Task: estimate the HSE06 hybrid DFT result for Ca3BrCl5 [Amm2] (remark: doubtful: it includes the strain energy of another functional's geometry).
Answer: energy of formation -2.4 eV per atom

Q: What does rev-vdW-DF2 give for BaMg2Cu2 [I4/mmm] (remark: doubtful: it includes the strain energy of another functional's geometry)?
A: The energy of formation is -0.1 eV per atom.

Task: estimate the DFT (PBEsol) result for HfRb₂ClBr₅ [I4mm, tetragonal].
Answer: mean electronic relative permittivity 3.434, long-wavelength refractive index (mean over directions) 1.853 and birefringence (extraordinary less ordinary index) -0.030

Q: What does HSE06+D3(BJ) give for Bi₄Se₄IBr₂Cl [Cm, monoclinic]?
A: The calculated band gap is 1.7 eV.

Task: estimate the DFT (PBEsol) result for germanium [P6̄2m, hexagonal].
Answer: volume 18 Å³ per atom
Measurements on Ge (Fd-3m) find a volume of 22.64 Å³/atom (298 K, diffraction).

Q: What does r2SCAN+D4 give for CdS [P42/mnm]?
A: The static permittivity is 8.
In the lab, CdS (P63mc) shows a static permittivity of 8.9 (300 K).

Task: estimate the r2SCAN+D3(BJ) result for HfSn2O6 [P-31m] (+2.4% uniaxial strain along [0001]).
Answer: volume 12 Å³ per atom

Q: What does PBEsol+DMFT give for PbNb₃ [Cmcm, orthorhombic]?
A: The largest lasting moment of a d shell in the paramagnet is 0.099 μB, the largest instantaneous moment of a d shell is 1.746 μB and the mass enhancement of the quasiparticles is 1.117.

Q: What does HSE06 hybrid DFT give for CuIr₂Ta [I4/mmm, tetragonal] (-0.8% biaxial strain in the (001) plane)?
A: The lowest optical phonon at the zone centre (negative if imaginary) is 133.9 cm⁻¹.

Q: What does r2SCAN meta-GGA give for Hg₃ZnSe₂Te₂ [Cmm2, orthorhombic]?
A: The volume is 31 Å³ per atom.

Q: What does optB88-vdW give for InTlBa₂Br₅Cl [P1, triclinic] (remark: doubtful: it includes the strain energy of another functional's geometry)?
A: The energy of formation is -1.9 eV per atom.

Q: What does B1WC give for ZrNH [F-43m] (remark: without LO-TO splitting)?
A: The top optical phonon is 1176 cm⁻¹.

Q: What does DFT (PBEsol) give for ZnPdYGe₂ [I4̄m2, tetragonal]?
A: The bulk modulus is 111 GPa.

Q: What does r2SCAN+D3(BJ) give for titanium diselenide [P6₃mc, hexagonal] (-0.8% biaxial strain in the (0001) plane)?
A: The lowest optical phonon at the zone centre (negative if imaginary) is 22.56 cm⁻¹.

Q: What does MACE-MPA-0 (machine-learned potential) give for Cu₂Y₂Te [P6̄m2, hexagonal]?
A: The bulk modulus is 63 GPa.

Task: estimate the MS0 result for IrPS [P2₁3, cubic] (+2.4% uniaxial strain along [001]).
Answer: energy relative to the unstrained cell 11.61 meV/atom and uniaxial stress, positive in tension 10.33 GPa

Task: estimate the PET-OMAD-S (machine-learned potential) result for InSc₃BN₅ [Imm2, orthorhombic].
Answer: volume 11 Å³ per atom

Task: estimate the DFT (PBEsol) result for molybdenum digermanide [P6₂22, hexagonal].
Answer: lowest optical phonon at the zone centre (negative if imaginary) 122.9 cm⁻¹

Task: estimate the DFT-LDA result for BaBeSnO4 [Cm] (remark: doubtful).
Answer: hole mass (harmonic mean over directions) 2.640 m_e

Q: What does DFT-LDA give for In₂ZnZr [P4/mmm, tetragonal]?
A: The density of states within about 0.2 eV of the Fermi level is 0.288 states/eV per atom and the mean Fermi velocity is 7.945 10⁵ m/s.

Q: What does DFT (PBEsol) give for Ga₂AlPAs₂ [I4̄m2, tetragonal] (remark: doubtful)?
A: The mean electronic relative permittivity is 11.19 and the long-wavelength refractive index (mean over directions) is 3.345.

Q: What does HSE06+D3 give for RuO4 [I-42m] (at 1.5 GPa)?
A: The lowest optical phonon at the zone centre (negative if imaginary) is 104.9 cm⁻¹.

Q: What does HSE06 hybrid DFT give for RhCaF₆ [R3̄, rhombohedral] (remark: doubtful: it relaxed to a cell whose proportions differ from the given one's by over 8%)?
A: The net moment is 0.1 μB per atom.

Task: estimate the DFT (PBEsol) result for L12 SnPd₃ [Pm3̄m, cubic] (-0.75% biaxial strain in the (111) plane).
Answer: energy relative to the unstrained cell 1.687 meV/atom and mean in-plane stress, positive in tension -2.382 GPa